{"formula": "La2NiSi3(11-20)", "sg": "P-6m2", "case": "6.0 Å thick layer", "xc": "PBE", "calculated VBM–CBM gap [eV]": 0.00}
{"formula": "PdAuSn2", "case": "(10-10) film, about 15 Å thick", "xc": "PBE", "calculated VBM–CBM gap [eV]": 0.00}
{"formula": "θ-Al2O3(110)", "sg": "C2/m", "case": "11.4 Å thick layer", "expt.": "bulk Al2O3 (θ, C2/m): band gap = 7.4 eV", "xc": "HSE06@PBE", "calculated VBM–CBM gap [eV]": 5.04}
{"formula": "HfSiO4(100)", "sg": "P-42_1m", "case": "9.0 Å thick layer", "expt.": "bulk HfSiO4 (amorphous): band gap = 6.0 eV", "xc": "revTPSS", "calculated VBM–CBM gap [eV]": 4.75}
{"formula": "zinc-blende ZnS(110)", "sg": "F-43m", "case": "3.9 Å thick layer", "expt.": "bulk ZnS (β, F-43m): band gap = 3.54 eV (300 K)", "xc": "LAK", "calculated VBM–CBM gap [eV]": 3.42}
{"formula": "LaSi2NbO8", "sg": "I-4m2", "xc": "PBEsol", "calculated VBM–CBM gap [eV]": 2.37}
{"formula": "Sn2CGe", "sg": "R3m", "case": "(11-20) surface, 3.9 Å film", "xc": "PBE", "calculated VBM–CBM gap [eV]": 0.54}
{"formula": "2H-CuInO2(11-20)", "case": "5.0 Å thick layer", "xc": "PBEsol+D3", "calculated VBM–CBM gap [eV]": 0.26}
{"formula": "hexagonal Lu2O3", "expt.": "Lu2O3 (cubic, Ia-3): band gap = 5.8 eV", "xc": "PBE0@PBE", "calculated VBM–CBM gap [eV]": 6.46}
{"formula": "VO2", "case": "(100) film, about 11 Å thick, with Se for the outermost O", "xc": "RPBE", "calculated VBM–CBM gap [eV]": 0.00}
{"formula": "4H-Ge(0001)", "case": "slab thickness 6.7 Å, H-passivated", "xc": "LDA", "calculated VBM–CBM gap [eV]": 0.93}
{"formula": "Ge2SeS3", "sg": "P1", "xc": "HSE06", "calculated VBM–CBM gap [eV]": 3.00}
{"formula": "SnGeSeTe", "sg": "R3m", "case": "(010) surface, 4.2 Å film", "xc": "optB88-vdW", "calculated VBM–CBM gap [eV]": 0.80}
{"formula": "MgZn2O3", "sg": "Imm2", "case": "(010) surface, 9.7 Å film", "expt.": "MgZn2O3 (alloy, P63mc): band gap = 3.99 eV (film, optical transmission)", "xc": "PBEsol", "calculated VBM–CBM gap [eV]": 1.74}
{"formula": "wurtzite InAs(10-10)", "sg": "P6_3mc", "case": "14.9 Å thick layer", "expt.": "InAs (wurtzite, P63mc): band gap = 0.48 eV (nanostructure, 10 K, polarized photocurrent spectroscopy)", "xc": "HSE03", "calculated VBM–CBM gap [eV]": 0.92}
{"formula": "CaPbTe2(11-20)", "sg": "R-3m", "case": "9.0 Å thick layer", "xc": "PBE0@PBE", "calculated VBM–CBM gap [eV]": 2.65}
{"formula": "monoclinic InSe", "case": "ultrathin sheet, 4L", "expt.": "InSe (R3m): band gap = 1.48 eV (nanostructure, 5 layers, 300 K, Photoluminescence)", "xc": "PBE+D3(BJ)", "calculated VBM–CBM gap [eV]": 1.28}
{"formula": "LaSe", "case": "(001) film, about 9 Å thick", "xc": "BLYP", "calculated VBM–CBM gap [eV]": 0.00}
{"formula": "rutile-type SiO2(001)", "case": "5.4 Å thick layer", "expt.": "bulk SiO2 (P42/mnm): optical gap = 8.75 eV (single crystal, 290 K, optical absorption threshold)", "xc": "HSE06@PBE", "calculated VBM–CBM gap [eV]": 6.03}
{"formula": "wurtzite MgO(11-20)", "case": "9.9 Å thick layer", "expt.": "bulk MgO (rock-salt, Fm-3m): band gap = 7.8 eV (approximate)", "xc": "HSE06+D3(BJ)", "calculated VBM–CBM gap [eV]": 4.64}
{"formula": "SnGe2Si3C6", "sg": "P-62m", "xc": "HSE06", "calculated VBM–CBM gap [eV]": 1.93}
{"formula": "SnHfS3(010)", "sg": "Pnma", "case": "3.7 Å thick layer", "xc": "PBEsol", "calculated VBM–CBM gap [eV]": 2.00}
{"formula": "HfZr2N3(010)", "sg": "C2/m", "case": "4.8 Å thick layer", "xc": "r2SCAN", "calculated VBM–CBM gap [eV]": 0.00}
{"formula": "monoclinic ZrO2", "sg": "P21/c", "expt.": "band gap = 5.5 eV", "xc": "HSE06@PBE", "calculated VBM–CBM gap [eV]": 5.58}
{"formula": "In2ScAlN4(010)", "sg": "Cm", "case": "3.4 Å thick layer", "xc": "HSEsol", "calculated VBM–CBM gap [eV]": 2.64}
{"formula": "TiWAl", "sg": "Fmm2", "xc": "WC", "calculated VBM–CBM gap [eV]": 0.00}
{"formula": "ZnTe(110)", "sg": "F-43m", "case": "8.7 Å thick layer", "expt.": "bulk ZnTe (cubic, F-43m): band gap = 2.25 eV (300 K)", "xc": "HSE06@PBE", "calculated VBM–CBM gap [eV]": 2.53}
{"formula": "wurtzite GaAs(10-10)", "case": "3.5 Å thick layer", "expt.": "GaAs (phase not stated): band gap = 1.43 eV (low-temperature grown)", "xc": "HSE06@PBE", "calculated VBM–CBM gap [eV]": 2.42}
{"formula": "MgSiN2", "sg": "R3m", "case": "(11-20) surface, 9.2 Å film", "expt.": "bulk MgSiN2 (Pna21): band gap = 5.6 eV (X-ray emission and absorption)", "xc": "HSE06@PBE", "calculated VBM–CBM gap [eV]": 2.88}
{"formula": "HfV3(010)", "sg": "Cmmm", "case": "9.2 Å thick layer", "xc": "PBE", "calculated VBM–CBM gap [eV]": 0.00}
{"formula": "Bi2O2Se(101)", "sg": "I4/mmm", "case": "3.7 Å thick layer", "xc": "PBE", "calculated VBM–CBM gap [eV]": 1.61}
{"formula": "Cd2Zn2Se3Te", "sg": "Cm", "xc": "PBE0@PBE", "calculated VBM–CBM gap [eV]": 1.87}